## hexagonal NiCoMo₂P₂ (space group #189)
MACE-MPA-0 (machine-learned potential) results
mean atomic volume: 12 Å^3/atom

## orthorhombic W₂V₂ZrHf (space group #51)
PET-OMAD-S (machine-learned potential) results
mean atomic volume: 17 Å^3/atom

## tetragonal AgNb (space group #129)
MACE-MPA-0 (machine-learned potential) results
mean atomic volume: 18 Å^3/atom

## monoclinic AlB₂N₂Sb (space group #8)
PBE+D4 results
mean atomic volume: 14 Å^3/atom

## hexagonal nickel(II) sulfide
LDA results
mean atomic volume: 12 Å^3/atom
measured: volume 13.71 Å³/atom (300 K, diffraction)

## tetragonal Au₃Pd (space group #139), uniaxial [001] strain of +0.75%
PET-OMat-S (machine-learned potential) results
mean atomic volume: 17 Å^3/atom

## GeTiO4 (space group F-43m)
PBEsol results
mean atomic volume: 23 Å^3/atom

## monoclinic Zn₃Cd₂MgO₆ (space group #8), uniaxial [001] strain of -1.5%
PBEsol results
mean atomic volume: 13 Å^3/atom

## Cu (space group Fm-3m)
TPSS results
mean atomic volume: 11 Å^3/atom
measured: volume 11.50 Å³/atom (diffraction)

## monoclinic Pt₄GeSi₃ (space group #6)
PBEsol results
mean atomic volume: 15 Å^3/atom

## monoclinic NiPd₂CoGe₄ (space group #6)
MACE-MPA-0 (machine-learned potential) results
mean atomic volume: 15 Å^3/atom

## NaBiZr2O6 (space group R3)
r2SCAN results
mean atomic volume: 14 Å^3/atom

## orthorhombic NiMnS₂ (space group #74)
MACE-MPA-0 (machine-learned potential) results
mean atomic volume: 15 Å^3/atom

## LaFe4P12 (space group Im-3)
MS2 results
mean atomic volume: 14 Å^3/atom
measured: volume 14.13 Å³/atom (diffraction)

## hexagonal AlBNSb (space group #187)
vdW-DF-cx results
mean atomic volume: 17 Å^3/atom

## tetragonal ZrSnSr₂O₆ (space group #123)
rigid-ion Morse (force field) results
mean atomic volume: 14 Å^3/atom

## rhombohedral SrEuAsI (space group #160)
PET-OMat-S (machine-learned potential) results
mean atomic volume: 35 Å^3/atom

## trigonal GaIn₃N₃As (space group #156), -1% (112̄0) biaxial strain
PBEsol results
mean atomic volume: 17 Å^3/atom

## orthorhombic Ir₃RhO₈ (space group #65), +1% (001) biaxial strain
LDA results
mean atomic volume: 10 Å^3/atom

## orthorhombic PbCs₂O₃ (space group #36)
PET-MAD-S 1.6 (machine-learned potential) results
mean atomic volume: 23 Å^3/atom

## monoclinic Ga₄S₃Te₃ (space group #12), 3 GPa
r2SCAN+D3(BJ) results
mean atomic volume: 22 Å^3/atom

## monoclinic Pb₃MnSe₂Te₂ (space group #6)
SevenNet-0 (machine-learned potential) results
remark: not the ground state
mean atomic volume: 32 Å^3/atom

## rhombohedral Ta₄ZrC₅ (space group #166), 5 GPa
MACE-MPA-0 (machine-learned potential) results
mean atomic volume: 11 Å^3/atom

## tetragonal VTi₃O₈ (space group #115), uniaxial [001] strain of -1.5%
PBE results
mean atomic volume: 11 Å^3/atom